DFT results

With r2SCAN, we obtain for rhombohedral CsRb2AsF6 (R3) a volume of 20.6 Å³ per atom.

Calculations on orthorhombic Rh3AsP (I212121) with r2SCAN yield a formation energy of -0.62 eV per atom.

Calculations on tetragonal yttrium titanium nitride (YTi2N3) (I4/mmm) (at 3 GPa) with HSE06 yield a lowest optical phonon at the zone centre (negative if imaginary) of 187.2 cm⁻¹.

Calculations on orthorhombic barium calcium oxide (BaCa2O3) (Immm) with LDA (remark: doubtful) yield an electron effective mass of 0.55 electron masses.

Calculations on orthorhombic strontium aluminum gallium selenide (SrAlGaSe4) (Ama2) with rev-vdW-DF2 yield an electron effective mass of 0.42 electron masses.

Calculations on Pb2OFI (Cmme) with HSE06 yield a calculated band gap of 3.15 eV.

With PBEsol, we obtain for monoclinic BeCd3Te3S (Cm) (remark: doubtful) a static dielectric constant of 11.4.

With TM, we obtain for ScCo3B2 (P6/mmm) (+3% uniaxial strain along [11-20]) a volume of 10.1 Å³ per atom. Experiment gives unstrained ScCo3B2 (P6/mmm) a volume of 10.27 Å³/atom (diffraction).

Calculations on rhombohedral barium strontium manganese oxide (Ba2SrMn2O8) (R-3m) ((0001)-plane biaxial strain: -1.5%) with HSE06 yield a largest spin moment on one atom of 1.618 μB, an energy relative to the unstrained cell of 2.857 meV/atom and a mean in-plane stress, positive in tension of -2.057 GPa.

Calculations on WIr4Al5 (P4/mmm) with r2SCAN+rVV10 yield a density of states within about 0.2 eV of the Fermi level of 0.381 states/eV per atom.

With rev-vdW-DF2, we obtain for trigonal GaSi2HS (P3m1) (remark: doubtful) a hole mass (harmonic mean over directions) of 0.299 m_e.

With r2SCAN+SOC, we obtain for monoclinic Ta2NbCN2 (Pm) a density of states within about 0.4 eV of the Fermi level of 0.232 states/eV per atom.